Compound & Space group & Case & Method & Remark & Result & experiment \\
\hline
trigonal LaNiO6I & P312 & (11-20) face, 10.4 Å film & SOGGA & doubtful: it includes the strain energy of another functional's geometry & surface energy 0.8 J/m² & - \\
cubic RaSrNiWO6 & F-43m & - & HSE06 hybrid DFT & not the ground state & calculated widest gap near the Fermi level 4.215 eV; calculated gap between filled and empty levels 4.215 eV; largest spin moment on one atom 1.778 μB & - \\
triclinic Re4Al11 & P-1 & germanium atom occupying an aluminum lattice site (site 2 of 6), 9.09% Ge & r2SCAN meta-GGA & - & lattice constant a 5.067 Å; lattice constant b 5.200 Å; lattice constant c 8.954 Å; mean distance from the doped site to its 11 nearest neighbours 2.790 Å; change in volume per atom -0.250 % & - \\
hexagonal CrRhAs & P-62m & (10-10) face, 22.1 Å film & AM05 & not the ground state & calculated band gap 0.0 eV & bulk CrRhAs (P-62m): band gap 0 eV (a metal, no gap) \\
monoclinic Rb2CdZn2S4 & C2/m & - & DFT (PBEsol) & without LO-TO splitting & top optical phonon 306 cm⁻¹ & - \\
tetragonal HfPtNiZn & I-4m2 & (1 0 0) face, 9.9 Å film & HSE06 hybrid DFT & - & density of states within about 0.2 eV of the Fermi level 0.498 states/eV per atom & - \\
orthorhombic Ga3AsSb2 & Pmm2 & neutral arsenic self-interstitial, 24-atom cell, from the pure elements & DFT (PBEsol) & doubtful & defect formation energy 2.0 eV & - \\
monoclinic TaPd3 & P21/m & (1 0 0) face, 9.5 Å film & TM & doubtful: it includes the strain energy of another functional's geometry & surface energy 2.3 J/m² & - \\
IrCo5Ni & Cm & - & DFT (PBEsol) & - & volume 11 Å³ per atom & - \\
monoclinic MgTi5Ni6 & C2/m & tantalum atom occupying a titanium lattice site (site 2 of 3), 1 in 10 & PET-OMAD-S (machine-learned potential) & - & substitution energy 0.6 eV & - \\
orthorhombic RbTlAu2I4 & I222 & (0 0 1) face, 4.3 Å film & SCAN+rVV10 & doubtful: the result may owe much to the strain of another method's geometry & ionization potential 6.2 eV & - \\
tetragonal Hf5Bi4 & I4/m & neutral hafnium monovacancy (13-fold site), 27-atom cell, Bi-rich & DFT (PBEsol) & - & defect formation energy 1.4 eV & - \\
tetragonal NbRhAu & I4mm & (1 1 0) face, 4.7 Å film & HSE06 hybrid DFT & - & density of states within about 0.2 eV of the Fermi level 0.540 states/eV per atom & - \\
MgAg2Cu & Fm-3m & (110) surface, 8.9 Å film & HSE06 hybrid DFT & doubtful: it includes the strain energy of another functional's geometry & surface energy 1.0 J/m² & - \\
trigonal HfOsAs & P31m & neutral hafnium monovacancy, 27-atom cell, from the pure elements & HSE06 hybrid DFT & doubtful: it includes the strain energy of another functional's geometry & defect formation energy 1.5 eV & - \\
monoclinic Ti5Zn2Ga5 & C2/m & - & SevenNet-l3i5 (machine-learned potential) & - & bulk modulus 113 GPa & - \\
tetragonal TiV2N & P4/nmm & neutral vanadium antisite on the titanium site, 32-atom cell & r2SCAN+rVV10 & - & density of states within about 0.4 eV of the Fermi level 0.753 states/eV per atom & - \\
monoclinic In5Ga3As3Sb5 & Cm & tellurium atom occupying an arsenic lattice site (site 1 of 3), 1 in 6 & r2SCAN meta-GGA & - & lattice constant a 29.10 Å; lattice constant b 4.468 Å; lattice constant c 7.661 Å; mean distance from the doped site to its 4 nearest neighbours 2.826 Å; change in volume per atom 2.311 % & - \\
orthorhombic CaTi2O4 & Cmcm & antimony atom occupying a calcium lattice site, 1 in 6 & MS-B86bl & doubtful: it includes the strain energy of another functional's geometry & substitution energy 6.7 eV & - \\
tetragonal BaPdP & I41md & (1 0 0) face, 8.7 Å film & r2SCAN+SOC & doubtful: it includes the strain energy of another functional's geometry & surface energy 0.8 J/m² & - \\
orthorhombic MgGaNO & Pca21 & (1 0 0) face, 14.0 Å film & MACE-MPA-0+D3(BJ) (machine-learned potential) & - & surface energy 1.7 J/m² & - \\
tetragonal Rh3Pt & I4/mmm & neutral oxygen in an interstitial position, 32-atom cell, Pt-rich & MACE-MPA-0 (machine-learned potential) & - & defect formation energy 1.7 eV & - \\
monoclinic Ba2BiNbO6 & C2/m & (0 1 0) face, 12.0 Å film & HSE06 hybrid DFT & - & surface energy 0.4 J/m² & - \\
Sr2Pt2GaAl & Ibam & (110) surface, 11.4 Å film & HSE06 hybrid DFT & - & work function 3.0 eV & - \\
tetragonal Ni8Sb & I4/mmm & - & PET-OMat-S (machine-learned potential) & - & shear modulus (Hill average) 63.05 GPa; Young's modulus (Hill average) 169.9 GPa; elastic constant C11 299.4 GPa; elastic constant C12 101.7 GPa; elastic constant C13 155.0 GPa; elastic constant C33 247.0 GPa & - \\
Mg6Pt5Ag & - & (001)-oriented film, about 14 Å thick ({101} on the underlying tetragonal axes), with Cd for the outermost Mg & r2SCAN meta-GGA & - & density of states within about 0.2 eV of the Fermi level 0.281 states/eV per atom & - \\
monoclinic CrTe2I & C2/m & nanosheet, 1 layer & PBEsol+DMFT & - & calculated band gap 1.0 eV & - \\
trigonal Hf3Zr2TiN6 & P-3m1 & carbon atom occupying a nitrogen lattice site (site 2 of 3), 1 in 24 & r2SCAN meta-GGA & - & substitution energy 1.4 eV & - \\
monoclinic SrGe2O5 & C2/c & rubidium atom occupying a strontium lattice site, 1 in 4 & DD-r2SCANH & doubtful & calculated widest gap near the Fermi level 3.663 eV & - \\
hexagonal TiAuAl & P63/mmc & - & r2SCAN+D3(BJ)+SOC & - & density of states within about 0.2 eV of the Fermi level 0.851 states/eV per atom & - \\
monoclinic Sb2Se2Te & Cm & - & evGW@r2SCAN & - & calculated band gap 0.6 eV & - \\
NbMo5PtAg & Pmm2 & neutral Mo-on-Ag antisite, 32-atom cell & HSE06 hybrid DFT & - & density of states within about 0.4 eV of the Fermi level 0.729 states/eV per atom & - \\